{"formula": "LiGaSe2", "sg": "R3m", "case": "+1.2% shear strain between [1-100] and [0001]", "lab value": "LiGaSe2 (Pna21): band gap 3.66 eV (at 80 K, from the optical absorption edge, on a single crystal)", "xc": "AM05", "calculated band gap [eV]": 0.0}
{"formula": "trigonal ordered Ge0.75Si0.25", "sg": "P3m1", "xc": "PBE0", "calculated band gap [eV]": 1.2}
{"formula": "tetragonal AgPt2YO4", "sg": "I4/mmm", "xc": "DFT-PBE", "calculated band gap [eV]": 0.0}
{"formula": "tetragonal ScYN2", "sg": "P4/mmm", "xc": "DFT-HSE06", "calculated band gap [eV]": 0.9}
{"formula": "matlockite-type BaFCl", "sg": "P4/nmm", "xc": "GW (G0W0 from PBE)", "calculated band gap [eV]": 8.0}
{"formula": "Cd2TeSe", "sg": "Cm", "case": "+3% uniaxial strain along [010], other dimensions held", "xc": "DFT-PBE", "calculated band gap [eV]": 0.4}
{"formula": "α-quartz GeO2", "sg": "P3221", "lab value": "band gap 6.6 eV (hexagonal, quartz type)", "xc": "HSE03", "calculated band gap [eV]": 4.8}
{"formula": "indium(II) telluride (InTe)", "case": "isolated sheet, biaxial in-plane strain ε = +1%", "xc": "DFT-PBEsol", "calculated band gap [eV]": 1.5}